compound & symmetry & system & measured & theory & remark & result \\
\hline
tetragonal CoSc$_{2}$ & #140 & - & formation enthalpy = -80.2 kJ/mol (give or take 0.02, by direct synthesis calorimetry) & r²SCAN & - & ΔH$_{f}$ -0.16 eV/atom \\
Zr4Fe2Ni2Bi3Sb & C2 & - & - & r²SCAN & without LO-TO splitting & highest-frequency Γ mode without LO–TO splitting 255 cm^-1 \\
orthorhombic CeIrPt & #74 & - & - & HSE06 & - & mean density of states in a window of roughly ±0.2 eV centred on E$_{F}$ 0.777 states/eV per atom \\
orthorhombic Si$_{3}$O$_{4}$ & #55 & - & - & r²SCAN & - & V/N 10.0 Å3/atom \\
monoclinic Sr$_{5}$MgO$_{6}$ & #12 & +2% (100) biaxial strain & - & HSE06 & - & calculated direct band gap 4.814 eV \\
BaCaPF & P4/nmm & - & - & r2SCAN+SOC & - & ΔH$_{f}$ -2.34 eV/atom \\
ZrTiSe4Br4 & C2 & on the lattice of ZrTiS4Br4 & - & r2SCAN+D3(BJ) & - & minimum optical phonon frequency ω$_{min}$ at the Γ point (imaginary modes negative) 60.86 cm^-1 \\
monoclinic ScSbSe$_{3}$ & #11 & - & - & GLLB-SC & - & hole conductivity effective mass (directional harmonic mean) 0.469 mₑ \\